Crystal & Space group & Case & Method & Remark & Calculated band gap [eV] & measured \\
\hline
SrCa3Pt & Pmn2_1 & - & r2SCAN+rVV10 & - & 0.0 & - \\
ZnGe0.5Si0.5As2 & I-42d & random alloy & HSE06 & - & 1.5 & - \\
HgSn3SbP & P2_1/m & - & r2SCAN+rVV10 & - & 0.0 & - \\
Sn0.485Ti0.515Se2 & P-3m1 & random solid solution & HSE06 & - & 0.6 & - \\
BaFe2IrO6(O2) & P-1 & - & r2SCAN & - & 0.0 & - \\
CdMgSe (37.1% Cd) & F-43m & random solid solution & HSE06 & - & 2.7 & - \\
Al4C2.25Si0.75 & R-3m & random alloy & HSE06 & The cell didn't keep the structure that is given, since its atoms moved up to 1.3 Å from their sites, so its values are those of a distorted form & 0.6 & - \\
BP0.108As0.892 & F-43m & random alloy & HSE06 & - & 1.8 & - \\
Ba2Pd2Zn & R-3m & - & r2SCAN+rVV10 & - & 0.0 & - \\
Ge0.75Zn0.25Se & Pnma & random solid solution & HSE06 & - & 1.9 & - \\
In2NpBr4F2 & C2/m & - & r2SCAN+rVV10 & - & 1.4 & - \\
La0.75Sc0.25VO4 & I4_1/amd & random solid solution & HSE06 & - & 4.4 & - \\
HfO1.958Se0.042 & P21/c & random alloy & HSE06 & - & 4.3 & - \\
BaCaZn & Cmcm & - & r2SCAN+rVV10 & - & 0.0 & - \\
BaGe2P2 & P4_2mc & - & r2SCAN & - & 0.9 & - \\
CdZn3Se4 & P-43m & - & r2SCAN & - & 1.6 & CdZn3Se4 (alloy, F-43m): band gap 2.46 eV (film, 15 K, photoluminescence) \\